Calculated properties

At the PBE level, tetragonal Fe₂B shows a net moment of 1.16 μB/atom. In the lab, Fe2B (I4/mcm) shows a saturation moment per atom of 1.27 μB (0 K, absolute saturation).

According to r2SCAN+D3(BJ), a freestanding sheet of Sn₂ZrS₆ [C2/m, #12] (2L) has a cleavage energy of 0.31 J/m2.

At the optB88-vdW level, a freestanding sheet of W₂SSe₃ [C2/m, #12] (2L) shows a cleavage energy of 0.42 J/m2.

According to HSE06@PBE, the (100) face of AlRbO₂ [Pna2₁, #33] (8.5 Å thick) has a calculated band gap of 3.74 eV.

At the PBEsol level, the (110) face of CsCl-type CsH [Pm-3m, #221] (13.6 Å thick) (remark: doubtful: it includes the strain energy of another functional's geometry) shows a surface energy of 0.19 J/m2.

At the LDA level, Sᵢ× in molybdenite (MoS₂) [P6₃/mmc, #194] (24-site supercell, μ_Mo at the Mo-rich limit) (remark: doubtful: it includes the strain energy of another functional's geometry) shows a defect formation energy of 4.03 eV.

According to HSE06, Ge₄S₂TeSe [Pm, #6] has a calculated band gap of 1.22 eV.

At the PW91 level, the (010) face of NiPtGe₂ [Pmc2₁, #26] (6.0 Å thick) shows a calculated band gap of 0.00 eV.

According to PBE+D3(BJ), Fe substituting for Mo (site 2 of 2) in WMo2S6 [Cm] (1 in 6) (remark: doubtful) has a net spin moment of the cell of 1.923 μB.

At the PBEsol level, NiNaSe₂ [C2/c, #15] shows an energy of formation of -0.47 eV/atom.

According to r²SCAN, Ti_Pb× (site 2 of 5) in Ti₄HfPb₅O₁₅ [Cm, #8] (25-atom host supercell) (remark: doubtful: the moment doesn't fit the electron count, so bands are partly filled on this k-mesh) has a net spin moment of the cell of 1.579 μB and a largest spin moment on one atom of 1.108 μB.

At the r²SCAN level, Zn_Pt in MnP-type PtSi (substituted fraction x = 1/16) (remark: doubtful: it includes the strain energy of another functional's geometry) shows a substitution energy of 2.37 eV.

At the MACE-MPA-0 (machine-learned potential) level, SnHf₂SiO₈ [I-4m2, #119] shows a volume of 12.3 Å³/atom.

According to PBE, V_Mo× in MoTaN₂ [P-3m1, #164] (36-site supercell, all Δμ = 0 relative to the elemental phases) has a defect formation energy of 0.91 eV.

According to LDA, the (010) face of NiFeB [Ima2, #46] (10.0 Å thick) has a net moment of 0.73 μB/atom.

At the LDA level, the (010) face of Ge₃SSeTe [Cm, #8] (5.9 Å thick) shows an electron affinity of 4.41 eV.

At the PBEsol+D3(BJ) level, Au_Mg (site 3 of 5) in ZnMg₅O₆ [Amm2, #38] (substituted fraction x = 1/20) shows a net spin moment of the cell of 1 μB and a largest spin moment on one atom of 0.425 μB.

At the HSE06 level, a freestanding sheet of SbInSe₂Te (remark: doubtful) shows an ionization energy of 4.99 eV.

At the r²SCAN level, CuAl [P4/mmm, #123] shows a lattice constant a of 2.839 Å and a lattice constant c of 3.223 Å.

According to PET-MAD-S 1.6+D3(BJ) (machine-learned potential), a freestanding sheet of InS [R3m, #160] (2L) has a cleavage energy of 0.32 J/m2.

According to SevenNet-0 (machine-learned potential), Ni_Ag in In₄CuAg [I422, #97] (substituted fraction x = 1/4) has a substitution energy of -0.43 eV.

According to PBE+D4, the (110) face of CuPN₂ [I-42d, #122] (6.2 Å thick) has an electron affinity of 4.12 eV.

At the LDA level, the (111) face of cubic BaF₂ (14.5 Å thick) shows an electron affinity of 1.55 eV.

At the SCAN level, Bi₂O₂Se [I4/mmm, #139] shows a calculated widest gap near the Fermi level of 0.608 eV and a calculated gap between filled and empty levels of 0.608 eV.

At the PBE level, rocksalt SnTe shows a volume of 32.7 Å³/atom. As measured, SnTe (Fm-3m) has a volume of 31.11 Å³/atom (diffraction).

At the optB86b-vdW level, the (001) face of CaC2-type BaO₂ (10.1 Å thick) (remark: doubtful: it includes the strain energy of another functional's geometry) shows a surface energy of 0.47 J/m2.

According to rev-vdW-DF2, the (11-20) face of AlBN₂ [R3m, #160] (5.7 Å thick) (remark: doubtful: it includes the strain energy of another functional's geometry) has a surface energy of 0.64 J/m2.

At the PBE level, As_Si in L21 CrCo₂Si (substituted fraction x = 1/8) shows a lattice constant a of 5.652 Å, a mean distance from the doped site to its 8 nearest neighbours of 2.464 Å and a change in volume per atom of 0.928 %.

At the BLYP level, trigonal Te [P3121] (remark: doubtful: the gap is so narrow that the bands may be crossed or inverted) shows a calculated smallest direct gap of 0.072 eV. Experiment gives it a band gap of 0.33 eV (0 K).

At the PBEsol level, In₂AuNi [C2/m, #12] shows a density of states within about 0.4 eV of the Fermi level of 0.412 states/eV per atom, a shear modulus (Hill average) of 38.38 GPa, a Young's modulus (Hill average) of 102.8 GPa and a Poisson's ratio (Hill average) of 0.340.

At the PBE level, RhSi [P2₁/c, #14] shows a volume of 13.4 Å³/atom. Experiment gives it a volume of 13.04 Å³/atom (diffraction).

According to PBE, Zn_Ga in AlGaSb₂ [R3m, #160] (14.3% Zn doping) has a lattice constant a of 4.387 Å, a lattice constant c of 21.57 Å, a mean distance from the doped site to its 4 nearest neighbours of 2.657 Å and a change in volume per atom of -0.578 %.